Computed values

1. 6H-CSi (P6$_3$mc), starting from P63mc structure 1: AM05 atomic volume 10.4 A^3/atom [experiment: volume 10.36 Å³/atom (6-layer polytype, diffraction)]
2. TiO2 (P3121), on the lattice of SnO2: DFT-PBEsol (remark: without LO-TO splitting) highest Γ-point phonon frequency 935 cm^-1 [experiment: unstrained TiO2 (rutile, P42/mnm): highest zone-centre phonon 826 cm⁻¹ (B2g, highest Raman-active mode)]
3. ordered Hf$_{0.75}$Zr$_{0.25}$O$_2$ (P-4m2), (110) biaxial strain, ε = +1.6%: DFT-PBE directionally averaged hole effective mass (harmonic mean) 1.228 m0
4. Ag$_7$CuO$_4$ (R-3m), (10-10) biaxial strain, ε = +2%: DFT-PBE length of lattice vector c 15.41 Å, density 6.836 g/cm³, average nearest-neighbor distance 2.026 Å, distance from silver to the closest atom in its first coordination shell 2.061 Å, maximum distance from Ag to its first-shell neighbors 2.139 Å, out-of-plane strain ε$_⊥$ for the (10-10) orientation -3.545 %
5. HgO$_6$Zn$_5$ (P3m1): DFT-PBEsol computed band gap E$_g$ 0.00 eV
6. ordered MoSe$_{0.5}$S$_{1.5}$, two-dimensional crystal, ε$_{xx}$ = +1.6%, other strain components zero, x ∥ shortest lattice vector: HSE06@PBE electron affinity χ 3.72 eV
7. GeO$_6$Si$_2$ (C222), under 2.5 GPa: rigid-ion Morse (force field) atomic volume 14.6 A^3/atom
8. CO$_6$Si$_2$ (C222): vdW-DF2 (remark: doubtful) directionally averaged hole effective mass (harmonic mean) 2.401 m0
9. HfSiTi (P6$_3$/mmc): PET-MAD-S 1.6 (machine-learned potential) elastic constant C$_{44}$ 75.61 GPa, ν$_{VRH}$ 0.265, polycrystalline longitudinal sound velocity 5.130 km/s, polycrystalline shear wave velocity 2.902 km/s, Debye characteristic temperature from elastic data 376.1 K
10. Mo$_2$NbS$_8$W (Imm2), (010) biaxial strain, ε = +0.5%: r2SCAN+D3(BJ) maximum distance from S to its first-shell neighbors 2.462 Å, out-of-plane strain ε$_⊥$ for the (010) orientation -0.150 %
11. wurtzite MgTe: PBE+D3(BJ) lowest zone-center optical phonon frequency (negative if imaginary) 34.95 cm^-1, direction-averaged optical dielectric constant 5.560, zero-frequency electronic refractive index (directional average) 2.358, birefringence Δn (n$_e$ − n$_o$) 0.026
12. NiRuSi$_2$ (P2$_1$): DFT-PBEsol E$_{form}$ -0.68 eV atom⁻¹
13. ordered HgS$_{0.6}$Se$_{0.4}$ (R3m): PET-MAD-S 1.6+D3(BJ) (machine-learned potential) arithmetic mean of the Voigt and Reuss shear moduli 12.26 GPa, Hill-averaged Young's modulus 34.14 GPa, elastic constant C$_{11}$ 70.57 GPa, elastic constant C$_{12}$ 47.51 GPa, elastic constant C$_{13}$ 39.19 GPa, elastic constant C$_{33}$ 82.69 GPa
14. Cs2PdC2 (P-3m1): PET-OMAD-S (machine-learned potential) arithmetic mean of the Voigt and Reuss shear moduli 11.68 GPa, Hill-averaged Young's modulus 31.23 GPa, elastic constant C$_{11}$ 31.58 GPa, elastic constant C$_{12}$ 18.28 GPa, elastic constant C$_{13}$ 10.65 GPa, elastic constant C$_{33}$ 217.4 GPa
15. NbO$_4$V (Cmmm), -4.5% [100] uniaxial strain: MACE-MPA-0 (machine-learned potential) atomic volume 11.3 A^3/atom
16. AlGa$_2$N$_4$Y (Pm): DFT-PBEsol directionally averaged hole effective mass (harmonic mean) 1.736 m0
17. ordered MnSe$_{0.5}$Te$_{0.5}$ (P-6m2): DFT (LDA) (remark: doubtful) density of states N(E) averaged over approximately E$_F$ ± 0.2 eV 0.152 states/eV per atom
18. Br$_2$Ge$_3$I$_4$ (P-3m1), (0001) biaxial strain, ε = +2%: HSE06@PBE computed band gap E$_g$ 1.90 eV
19. BiKO$_6$Ti$_2$ (Fm-3m), under 4 GPa: PBE+SOC atomic volume 11.9 A^3/atom
20. W4S5Se3 (Pm): PBE+D3(BJ) E$_{form}$ -0.80 eV atom⁻¹
21. As$_2$Ga$_3$N (P3m1): DFT (LDA) elastic constant C$_{33}$ 191.7 GPa, elastic constant C$_{44}$ 42.09 GPa
22. ordered W$_{0.75}$Mo$_{0.25}$Se$_2$, two-dimensional crystal, using the W$_3$MoS$_8$ cell parameters: DFT-PBEsol electron affinity χ 3.66 eV
23. epsilon-Ag$_3$Sn (Pmmn), (010) biaxial strain, ε = +1.6%: DFT-PBE atomic volume 19.7 A^3/atom [experiment: unstrained Ag3Sn (Pmmn): volume 18.49 Å³/atom (diffraction)]
24. Cs2Rb6VO6 (P63cm): PBE+U a-axis length 7.296 Å, length of lattice vector c 19.80 Å
25. ordered Ba$_{0.5}$Ca$_{0.5}$GeO$_3$ (P4/mmm): DFT-PBEsol E$_{form}$ -2.27 eV atom⁻¹
26. NiO$_6$Pb$_2$W (I4/m): DFT (r2SCAN) computed band gap E$_g$ 2.25 eV
27. O$_4$TaY (P-4m2): DFT (r2SCAN) atomic volume 11.4 A^3/atom [experiment: O4TaY (P2/c): volume 12.22 Å³/atom (diffraction)]
28. ordered Si$_{0.25}$Sn$_{0.5}$Ge$_{0.25}$O$_2$ (Cmm2): DFT (LDA) computed direct gap E$_g$,dir 1.793 eV
29. Cr$_2$O$_3$ (R-3c), (11-20) biaxial strain, ε = +1%: DFT-PBEsol largest single-site spin moment (m$_{max}$) 2.531 μ_B, E(ε) − E(0) 1.835 meV/atom, direction-averaged in-plane stress σ$_{ip}$ (positive for tension) 3.439 GPa [experiment: unstrained Cr2O3 (corundum, R-3c): ordered moment 2.76 μB (for Cr)]
30. GeSe$_3$Sn$_2$ (P-3m1): DFT-PBEsol (remark: doubtful: it includes the strain energy of another functional's geometry) E$_{form}$ -0.36 eV atom⁻¹
31. KLaZrTiO6 (P2/m): DFT (r2SCAN) (remark: without LO-TO splitting) highest Γ-point phonon frequency 804 cm^-1
32. PTa (Fm-3m): DFT-PBEsol density of states N(E) averaged over approximately E$_F$ ± 0.2 eV 0.677 states/eV per atom, average Fermi velocity 7.228 10⁵ m/s, arithmetic mean of the Voigt and Reuss shear moduli 83.98 GPa, Hill-averaged Young's modulus 221.1 GPa, energy relative to the WC-type phase 532.8 meV/atom, ν$_{VRH}$ 0.316